First-principles data

monoclinic Cd6TeS3Se2 (Cm) / r2SCAN+D4 / calculated direct band gap 0.946 eV
orthorhombic Ta2O5 (Cmmm) / vdW-DF / calculated direct band gap 2.754 eV; vs experiment: Ta2O5 (Amm2): band gap = 4.0 eV (powder, diffuse reflectance)
tetragonal AgSbNb2O7 (I-4m2), P = 2.5 GPa / DFT (LDA) / calculated direct band gap 0.549 eV
MgZnSnO4 (Imma), +1% biaxial strain in the (001) plane / DFT (PBEsol) / calculated direct band gap 1.446 eV
orthorhombic Hf3ZrO8 (Amm2) / HSE06@PBE / calculated direct band gap 6.457 eV
trigonal Y3C2I (P-3m1) / HSE06@PBE (remark: doubtful: the step to a band edge, which was taken from another method's bands, may not hold here) / calculated direct band gap 1.101 eV
rhombohedral CaB2SnO6 (R-3), P = 12 GPa / GW (G0W0@PBE) / calculated direct band gap 7.310 eV
cubic PbTiO3 / DFT (PBEsol) / calculated direct band gap 1.536 eV
trigonal WMoS3Te (P3m1), sheared by +1.5% between the [1-100] and [0001] axes / PBE0@PBE / calculated direct band gap 2.471 eV
orthorhombic ZrTiO4 (Cmmm) / DFT (LDA) / calculated direct band gap 2.160 eV; vs experiment: ZrTiO4 (alloy, Pbcn): band gap = 3.65 eV (diffuse reflectance at room temperature)
B2NP (P3m1), +2% uniaxial strain along [0001] / WC / calculated direct band gap 0.847 eV
hexagonal PbS (P6_3mc) / DFT (PBE) / calculated direct band gap 1.392 eV; vs experiment: PbS (rocksalt, Fm-3m): smallest direct gap = 0.41 eV (300 K)
β-Si3N4, biaxially strained by +1% in the (11-20) plane / DFT (LDA) / calculated direct band gap 4.158 eV; vs experiment: unstrained Si3N4 (Fd-3m): band gap = 5.05 eV
ZrNb2Si3O12 (P1) / HSE03 / calculated direct band gap 1.742 eV
trigonal WMoS2Se2 (P3m1) / HSE06@PBE / calculated direct band gap 1.672 eV; vs experiment: WMoS2Se2 (alloy, P63/mmc): optical gap = 1.74 eV (nanostructure, UV-Vis absorbance)
trigonal Sc3C2Cl (P-3m1) / GW (G0W0@PBE) / calculated direct band gap 0.946 eV
cubic Y3TlZnP4 (P-43m), +1.6% (001) biaxial strain, out-of-plane dimension fixed / HSE06@PBE / calculated direct band gap 2.268 eV
LiH (Fm-3m), +1% biaxial strain in the (001) plane / PW91 / calculated direct band gap 3.176 eV
h-BN, ε_[1-100] = +0.75%, uniaxial / DFT (LDA) / calculated direct band gap 3.418 eV; vs experiment: BN (hexagonal layered, P63/mmc): smallest direct gap = 6.36 eV (film, 300 K, photocurrent excitation spectroscopy)
orthorhombic InAlPAs (Pmm2), P = 1.5 GPa / GW (G0W0@LDA) / calculated direct band gap 1.391 eV
chalcopyrite InGaP2 (I-42d) / DFT (PBEsol) / calculated direct band gap 1.106 eV; vs experiment: Ga0.5In0.5P (alloy, F-43m): band gap = 1.9 eV (298 K, direct, random alloy (disordered Ga/In))
AlTaO4 (P-4m2), on the lattice of ScTaO4 / DFT (PBE) / calculated direct band gap 2.565 eV
cubic Sb2O3 (Fd-3m) / rev-vdW-DF2 / calculated direct band gap 3.177 eV; vs experiment: Sb2O3 (orthorhombic, Pccn): optical gap = 3.3 eV
tetragonal Ga4AlSb5 (I-4) / DFT (PBEsol) / calculated direct band gap 0.301 eV; vs experiment: Al0.2Ga0.8Sb (alloy, F-43m): band gap = 0.94 eV (300 K, cast ingot, p-type 8.6e17 to 2.8e18 cm-3, optical)
tetragonal PbSrTi2O6 (P4mm), ε_[110] = +1.5%, uniaxial / WC / calculated direct band gap 2.178 eV
Sr2HfZrO6 (Pmna) / DFT (PBE) / calculated direct band gap 3.686 eV
orthorhombic In2AlAsSb2 (Imm2), P = 4.5 GPa / HSE06@PBE / calculated direct band gap 0.963 eV
tetragonal SrPbZr2O6 (P4/mmm), with the lattice vectors of SrCaZr2O6 / DFT (r2SCAN) / calculated direct band gap 3.655 eV
tetragonal ScGe2NbO8 (I-4) / HSE03 / calculated direct band gap 4.219 eV
cubic BaSrHf2O6 (Fm-3m), biaxially strained by +3% in the (001) plane / HSE06@PBE / calculated direct band gap 5.200 eV
cubic perovskite PbSnO3, P = 8 GPa / DFT (PBEsol) (remark: doubtful) / calculated direct band gap 2.898 eV; vs experiment: PbSnO3 (Fd-3m) at ambient pressure: band gap = 2.8 eV (powder, UV-vis diffuse reflectance)
CrMoO6, two-dimensional structure, both in-plane lattice constants changed by +0.5% / DFT (PBEsol) / calculated direct band gap 1.517 eV